At the DFT (r2SCAN) level, HfSnO4 (Cmmm) shows an electronic dielectric permittivity εel (r2SCAN meta-GGA) of 4.17.

According to DFT (r2SCAN), orthorhombic Bi4MgNb2O12 (Fmm2, No. 42) has a magnetic moment per atom of 0.00 μB/atom.

According to DFT (r2SCAN), orthorhombic VS2 (vanadium(IV) sulfide) (Ibam, No. 72) has a D_calc of 2.32 g/cm³, a formation energy ΔEcp relative to the most competing phases of 142 meV/atom and a cohesion energy of 4.43 eV per atom.

At the r2SCAN+rVV10 level, hexagonal RhZr3Te3 (P63/m, No. 176) shows a D_calc of 6.19 g/cm³, a formation energy ΔEcp relative to the most competing phases of 231 meV/atom, a cohesion energy of 5.26 eV per atom and a density of states at the Fermi level of 0.68 per eV per atom.

At the r2SCAN+rVV10 level, rhombohedral MgInGaS4 (R3m, No. 160) shows a D_calc of 3.61 g/cm³, a formation energy ΔEcp relative to the most competing phases of 37 meV/atom and a cohesion energy of 3.86 eV per atom.

According to hybrid DFT (HSE06), rhombohedral Li2BiSbO6 (R3, No. 146) has a calculated bandgap of 3.32 eV.

According to r2SCAN+rVV10, orthorhombic K2TeOF4 (Cmcm, No. 63) has a volume of 16.8 Å3/atom. Experimentally, it has a volume of 17.95 Å³/atom (diffraction).

At the hybrid DFT (HSE06) level, hexagonal CsP4O6Cl (P6/mmm, No. 191) shows a calculated bandgap of 4.56 eV.

According to r2SCAN+rVV10, hexagonal NaBa3N (P63/mmc, No. 194) has a heat of formation of -0.41 eV per atom.

At the hybrid DFT (HSE06) level, trigonal Rb2Ga2As2O7 (P-3m1, No. 164) shows a volume of 18.5 Å3/atom.

At the DFT (r2SCAN) level, SrFeAsH (P4/nmm) shows a vertical energy spacing from the valence band edge to the next band below of 0.82 eV, a smallest vertical gap to the next band up among states near the conduction band edge of 0.20 eV and a minimum splitting between the top two valence bands near the VBM of 0.66 eV.

According to hybrid DFT (HSE06), tetragonal SnBrF3 (P4/nmm, No. 129) has a calculated bandgap of 2.74 eV.

According to DFT (r2SCAN), Ca2Pd2CuGe3 (Amm2) has a volume of 19.4 Å3/atom.

According to DFT (PBEsol), Zr2BCl (P63/mmc) has a D_calc of 5.78 g/cm³ and a density of states at the Fermi level of 0.23 per eV per atom.

At the DFT (PBEsol) level, tetragonal LaNi2B2C (lanthanum nickel borocarbide) (I4/mmm, No. 139) shows a heat of formation of -0.47 eV per atom.

At the DFT (r2SCAN) level, tetragonal Ti2TcRu (P4/mmm, No. 123) shows a bulk resistivity at room temperature of 13.8 μΩ-cm.

At the r2SCAN+rVV10 level, Rb2Na2BaP2 (R-3m) shows a lowest zone-center optical phonon frequency of 55 cm^-1 and a highest Γ-point phonon frequency including LO–TO splitting of 260 cm^-1.

According to r2SCAN+U, monoclinic FeO (iron monoxide) (C2/c, No. 15) has a magnetic moment per atom of 0.00 μB/atom.

At the DFT (PBE) level, orthorhombic In2TiO5 (indium titanate) (Imm2, No. 44) shows a low-frequency dielectric constant of 11.4.

According to HISS, hexagonal K4LiTa3O10 (P63mc, No. 186) has a HISS-predicted energy gap of 4.63 eV and a calculated excess of the smallest direct bandgap over the fundamental bandgap at the HISS level of 0.00 eV.

According to hybrid DFT (HSE06), tetragonal NaSH (sodium sulfhydrate) (P4mm, No. 99) has a calculated smallest direct band-gap energy Eg,dir of 3.83 eV.

At the DFT (r2SCAN) level, orthorhombic CsGaOI2 (Pbcm, No. 57) shows a D_calc of 4.42 g/cm³, a formation energy ΔEcp relative to the most competing phases of 124 meV/atom and a cohesion energy of 3.25 eV per atom.

According to isotropic Eliashberg theory in r2SCAN, hexagonal Y2AlSi3 (P6/mmm, No. 191) has a r2SCAN superconducting transition temperature from isotropic Eliashberg theory of 4.6 K.

At the r2SCAN, averaged at 300 K level, rhombohedral RbLuO2 (R-3m, No. 166) shows a ⟨mh*⟩ of 1.87 m_0.